First-principles data

## A15 Mo₃Si (Pm3̄n, cubic)
GGA-PBEsol results
Poisson's ratio (Hill average): 0.279
longitudinal speed of sound in a polycrystal: 7.066 km/s
transverse speed of sound in a polycrystal: 3.911 km/s
elastic Debye temperature: 533.2 K
lab value: Debye temperature 450 K

## ordered In₀.₅Al₀.₅P₀.₅As₀.₅ (Pmm2, orthorhombic), (001) plane strained biaxially by -1%
GGA-PBEsol results
Poisson's ratio (Hill average): 0.293
longitudinal speed of sound in a polycrystal: 5.258 km/s
transverse speed of sound in a polycrystal: 2.843 km/s
elastic Debye temperature: 328.5 K

## AuCs (Pm3̄m, cubic)
GGA-PBEsol results
Poisson's ratio (Hill average): 0.273
longitudinal speed of sound in a polycrystal: 1.858 km/s
transverse speed of sound in a polycrystal: 1.038 km/s
elastic Debye temperature: 104.5 K
lab value: Debye temperature 72 K (CsCl type, 4.2 K, from recoil-free fraction relative to metallic Au, at 1 bar, 197Au Mössbauer spectroscopy)

## antifluorite Rb₂S
GGA-PBE results
Poisson's ratio (Hill average): 0.293
longitudinal speed of sound in a polycrystal: 3.028 km/s
transverse speed of sound in a polycrystal: 1.639 km/s
elastic Debye temperature: 159.2 K

## Cs2NaBiCl6 (Fm-3m)
GGA-PBEsol results
Poisson's ratio (Hill average): 0.281
longitudinal speed of sound in a polycrystal: 2.989 km/s
transverse speed of sound in a polycrystal: 1.651 km/s
elastic Debye temperature: 173.4 K

## B3 BeTe, -0.5% axial strain in the [111] direction
GGA-PBEsol results
Poisson's ratio (Hill average): 0.226
longitudinal speed of sound in a polycrystal: 4.765 km/s
transverse speed of sound in a polycrystal: 2.835 km/s
elastic Debye temperature: 333.7 K

## B1 CaS
LDA results
Poisson's ratio (Hill average): 0.226
longitudinal speed of sound in a polycrystal: 6.795 km/s
transverse speed of sound in a polycrystal: 4.041 km/s
elastic Debye temperature: 478.9 K

## BN (F-43m), at 5 GPa
GGA-PBEsol results
Poisson's ratio (Hill average): 0.130
longitudinal speed of sound in a polycrystal: 16.23 km/s
transverse speed of sound in a polycrystal: 10.58 km/s
elastic Debye temperature: 1923 K
lab value: BN (cubic, F-43m) at ambient pressure: Poisson's ratio 0.12, longitudinal speed of sound 16365 m/s (polycrystal, sintered single-phase compact); BN (zinc blende, F-43m) at ambient pressure: transverse speed of sound 10780 m/s (average calculated from measured elastic moduli); BN (zincblende, F-43m) at ambient pressure: Debye temperature 1700 K

## VMoN2 (Imm2)
GGA-PBEsol results
Poisson's ratio (Hill average): 0.230
longitudinal speed of sound in a polycrystal: 9.380 km/s
transverse speed of sound in a polycrystal: 5.557 km/s
elastic Debye temperature: 876.3 K

## antifluorite Li2Se (Fm-3m)
GGA-PBE results
Poisson's ratio (Hill average): 0.190
longitudinal speed of sound in a polycrystal: 4.923 km/s
transverse speed of sound in a polycrystal: 3.046 km/s
elastic Debye temperature: 381.1 K

## cubic SnBaO₃ (Pm3̄m, cubic), pressurized to 20 GPa
GGA-PBEsol results
Poisson's ratio (Hill average): 0.275
longitudinal speed of sound in a polycrystal: 7.228 km/s
transverse speed of sound in a polycrystal: 4.025 km/s
elastic Debye temperature: 571.9 K
lab value: SnBaO3 (Pm-3m) at ambient pressure: transverse speed of sound 3.82 km/s (polycrystal, 95% dense, 295 K, ultrasonic pulse-echo); SnBaO3 (cubic, Pm-3m) at ambient pressure: Poisson's ratio 0.22 (ceramic, 298 K, about 95% dense, derived from measured E and G), longitudinal speed of sound 6373 m/s, or 6.373 km/s (ceramic, ultrasonic pulse-echo), Debye temperature 522 K (ceramic, from elastic constants, about 95% dense, ultrasonic pulse-echo)

## AlSb
GGA-PBEsol results
Poisson's ratio (Hill average): 0.270
Vickers hardness (empirical estimate): 4.405 GPa
longitudinal speed of sound in a polycrystal: 4.675 km/s
transverse speed of sound in a polycrystal: 2.624 km/s
elastic Debye temperature: 282.5 K
lab value: Poisson's ratio 0.268 (isotropic average of measured elastic constants), Knoop hardness 4 GPa, longitudinal speed of sound 4.91 km/s, transverse speed of sound 2.84 km/s, Debye temperature 292 K